Computed values

Calculations on barium strontium tin oxide (BaSr2Sn3O9) (P4/mmm) ((001)-plane biaxial strain: -1.6%) with DFT (PBEsol) yield a volume of 13.3 Å³ per atom.
Calculations on Sr2InNbO6 (P4/mmm) with SevenNet-0 (machine-learned potential) yield a volume of 14.3 Å³ per atom. Experiment gives Sr2InNbO6 (P21/c) a volume of 13.36 Å³/atom (diffraction).
Calculations on gallium aluminum oxide (GaAlO3) (R3c) (10 GPa) with WC yield a volume of 8.9 Å³ per atom.
Calculations on palladium cadmium arsenide (Pd5CdAs) (P4/mmm) with r2SCAN meta-GGA yield a volume of 16.2 Å³ per atom.
Calculations on tantalum vanadium oxide (TaVO5) (P2_1/m) (8 GPa) with DFT-LDA yield a volume of 12.0 Å³ per atom. When TaVO5 (Pnma) at ambient pressure is measured, the volume is 16.19 Å³/atom (diffraction).
With DFT (PBE), we obtain for tin zinc oxide (SnZnO2) (R-3m) a volume of 13.3 Å³ per atom.
Calculations on intermetallic AgAl (R-3m) with AM05 yield a volume of 16.1 Å³ per atom.
With PET-OMat-S (machine-learned potential), we obtain for nickel vanadium oxide (NiV2O6) (P-1) ([001] axis strained uniaxially by +2%) a volume of 11.6 Å³ per atom. When unstrained NiV2O6 (P-1) is measured, the volume is 10.88 Å³/atom (diffraction).
Calculations on intermetallic Co3Pt3Fe2 (R3m) with DFT (PBE) yield a volume of 13.3 Å³ per atom.
Calculations on In3BN4 (Pm) with DFT (PBE) yield a volume of 13.3 Å³ per atom.
With Stillinger-Weber (force field), we obtain for ordered Cd0.25Zn0.75S0.75Te0.125Se0.125 (Pm) a volume of 22.5 Å³ per atom.
With DFT (PBEsol), we obtain for potassium rubidium bismuth iodide (K2RbBiI6) (Fm-3m) a volume of 52.5 Å³ per atom.
Calculations on intermetallic TaIrCo2 (P4/mmm) with MACE-MPA-0 (machine-learned potential) yield a volume of 13.2 Å³ per atom.
Calculations on YSc2N3 (I4/mmm) (+0.8% biaxial strain in the (001) plane) with r2SCAN meta-GGA yield a volume of 12.8 Å³ per atom.
Calculations on AlGa2N3 (Imm2) (at 8 GPa) with DFT (PBEsol) yield a volume of 10.6 Å³ per atom.
Calculations on HgCd2S2Se (Imm2) with SevenNet-0+D3(BJ) (machine-learned potential) yield a volume of 26.6 Å³ per atom.
Calculations on K2NiAs2 (Cmcm) (-2.4% biaxial strain in the (100) plane) with PET-OMat-S+D3(BJ) (machine-learned potential) yield a volume of 24.3 Å³ per atom. Experiment gives unstrained K2NiAs2 (Cmcm) a volume of 26.32 Å³/atom (diffraction).
With SCAN, we obtain for β-Sn3N4 ((0001)-plane biaxial strain: -2%) a volume of 16.2 Å³ per atom.
With DFT (PBEsol), we obtain for Zn4S3O (P3m1) (+1% biaxial strain in the (0001) plane) a volume of 17.5 Å³ per atom.
With MACE-MPA-0 (machine-learned potential), we obtain for intermetallic TaW5Mo2 (Pm) ((010)-plane biaxial strain: -2%) a volume of 15.9 Å³ per atom.
Calculations on Li2BaMgP2O8 (P-3) with SevenNet-0 (machine-learned potential) yield a volume of 11.6 Å³ per atom.
Calculations on intermetallic Ta3Al5 (Pmmm) with PET-OMAD-S (machine-learned potential) yield a volume of 16.0 Å³ per atom.
Calculations on B5N2P3 (Imm2) ((010)-plane biaxial strain: +3%) with PET-OMAD-S (machine-learned potential) yield a volume of 9.6 Å³ per atom.
With CHGNet 0.3.0 (machine-learned potential), we obtain for β-brass (CuZn) (Pm-3m) a volume of 13.0 Å³ per atom. In the lab, it shows a volume of 12.77 Å³/atom (diffraction).
Calculations on ordered Ge0.5Si0.5O2 (P2_1/c) with DFT (PBEsol) yield a volume of 8.0 Å³ per atom.
Calculations on Si3Ge2Sn (P3m1) ((10-10)-plane biaxial strain: -1.2%) with GFN1-xTB (tight binding) yield a volume of 23.8 Å³ per atom.
With DFT (PBE), we obtain for calcium iron niobium oxide (Ca2FeNbO6) (Pmm2) a volume of 12.5 Å³ per atom.
Calculations on potassium lanthanum iridium oxide (KLaIrO4) (I4mm) ((110)-plane biaxial strain: -0.75%) with DFT (PBEsol) yield a volume of 13.5 Å³ per atom.
Calculations on Tm4Zr5Fe2As4 (P4/mbm) with DFT (PBE) yield a volume of 20.3 Å³ per atom.
With r2SCAN meta-GGA, we obtain for Ga6AlP2As5 (R3m) ([0001] axis strained uniaxially by +2%) a volume of 22.3 Å³ per atom.
With DFT (PBEsol), we obtain for Sn2CO2 (I-4m2) a volume of 14.2 Å³ per atom.
Calculations on intermetallic Fe2PtNi5 (P4/mmm) ([001] axis strained uniaxially by +1%) with EAM (force field) yield a volume of 11.3 Å³ per atom.